DFT results

At the DFT (r2SCAN) level, Ag5Co [P4/mmm] shows a volume of 16 Å³ per atom. According to DFT (r2SCAN), Mg4CoNiO6 [C2/m] has a volume of 9 Å³ per atom. According to rev-vdW-DF2, 1T-HfS2 [P-3m1] (+1% biaxial strain in the (0001) plane) has a volume of 23 Å³ per atom. According to DFT (LDA), H4PF [P-43m] has a volume of 8 Å³ per atom. At the r²SCAN+SOC level, Cu3Zn [I4/mmm] shows a volume of 12 Å³ per atom. At the hybrid DFT (HSE06) level, Ti3CuRh2 [P4/mmm] shows a volume of 14 Å³ per atom. According to DFT (LDA), ZrRhNiGa [F-43m] has a volume of 14 Å³ per atom. At the GFN1-xTB (tight binding) level, SC16 GaAs [Pa-3] ((111)-plane biaxial strain: +2.25%) shows a volume of 23 Å³ per atom. Experiment gives unstrained GaAs (F-43m) a volume of 22.59 Å³/atom (diffraction).